First-principles data

| crystal | symmetry | system | functional | remark | result | experiment |
|---|---|---|---|---|---|---|
| Ruddlesden–Popper V2Sr3O7 | - | uniaxial strain ∥ [100]: +3.6%, transverse dimensions constant | PBEsol | - | magnetic moment per atom 0.0 μ_B/atom | - |
| CdHfRh4Zn2 | P4/mmm | - | PET-MAD-S 1.6 (machine-learned potential) | - | B_0 175 GPa | - |
| CrAgP2S6 | P2/c | under uniaxial strain of -2.4% in the [001] direction | r²SCAN+rVV10 | not the ground state | longest Cr bond length in the first coordination shell 2.437 Å; ⟨ε_⊥⟩ 0.566 % | - |
| Cu4Y3As4 | Immm | - | PBEsol | - | E_form -0.8 eV atom⁻¹ | - |
| Ba2TaO4 | I4/mmm | -1.6% uniaxial strain along [001] | HSE06 | - | volume 16 Å^3/atom | - |
| Zn6CoLa | P4/mmm | - | HSE06 | not the ground state | volume 19 Å^3/atom | - |
| AlSrGe | P-6m2 | - | PBEsol | - | volume 25 Å^3/atom | - |
| InPTe | C2/m | - | optB88-vdW | doubtful: differences from other cells or methods may come from unequal k-meshes, smearings or other settings | lowest optical phonon frequency at Γ (imaginary shown as negative) 15.04 1/cm | - |
| Sr2SnSb2 | Cmc21 | on the lattice of Sr2ZnSb2 | LDA | - | calculated band-gap energy 0.0 eV | - |
| Fe4IrCuGe2 | P-4m2 | - | rVV10 | - | average DOS within approximately ±0.2 eV of the Fermi level 0.732 states/eV per atom; electron spin polarization in an energy window around E_F -58.29 %; maximum spin magnetic moment on a single atom 2.290 μ_B | - |
| μ-Ni6Nb7 | - | under 20 GPa pressure | r²SCAN-L | - | average DOS within approximately ±0.4 eV of the Fermi level 0.942 states/eV per atom | - |
| CrMn2Pt | Fm-3m | - | PBEsol | doubtful | volume 13 Å^3/atom | - |
| Zn3Cd3S2Se4 | Pm | +1.6% (001) biaxial strain | PBEsol | - | effective mass of electrons 0.08 mₑ | - |
| SrBaSbI | R3m | - | PBEsol | - | B_0 23 GPa | - |
| Ni4RhFe | Amm2 | +2% (001) biaxial strain | PBEsol | - | average DOS within approximately ±0.2 eV of the Fermi level 1.019 states/eV per atom; electron spin polarization in an energy window around E_F -53.93 %; maximum spin magnetic moment on a single atom 2.840 μ_B; average in-plane stress (σ_xx + σ_yy)/2 (tensile > 0) 7.245 GPa | - |
| CaPb3 | Pm-3m | - | PET-OMAD-S (machine-learned potential) | - | volume 29 Å^3/atom | volume = 29.25 Å³/atom (diffraction) |
| Cd2Ag3SbO6 | C2/m | cell parameters taken from Ag3Cd2BiO6 | r²SCAN | - | mean nearest-neighbour distance 2.096 Å; average distance from the Sb site to its 6 nearest neighbors 2.019 Å | - |
| Cu8Ag | I4/mmm | - | EAM (force field) | - | volume 13 Å^3/atom | - |
| GaInCuAgSe4 | I-4 | +3% (100) biaxial strain | HSE06 | - | volume 25 Å^3/atom | - |
| ScY4LaO9 | Cm | - | SCAN | doubtful | harmonic average of the effective mass of holes over crystal directions 3.990 mₑ | - |
| ScO2 | C2/m | - | HSE06+BSE | - | E_b (lowest direct exciton) 0.814 eV; E_opt (first bright exciton) 4.582 eV; real part of the complex refractive index at 589 nm with excitonic effects 2.208 | - |
| Ni9PtPd2 | P4/mmm | - | MACE-MPA-0 (machine-learned potential) | - | E_form 0.0 eV atom⁻¹ | - |
| ordered Cd0.2Hg0.2Zn0.6Se | Imm2 | +2% (001) biaxial strain | r²SCAN | - | cell parameter a 4.205 Å; unit cell dimension b 4.206 Å; lattice parameter c 28.85 Å; crystallographic density D_x 5.883 g cm⁻³; mean nearest-neighbour distance 2.517 Å; minimum first-shell distance around Cd 2.648 Å | - |
| MgZnMo2O8 | P2 | - | PBEsol | - | E_form -2.1 eV atom⁻¹ | - |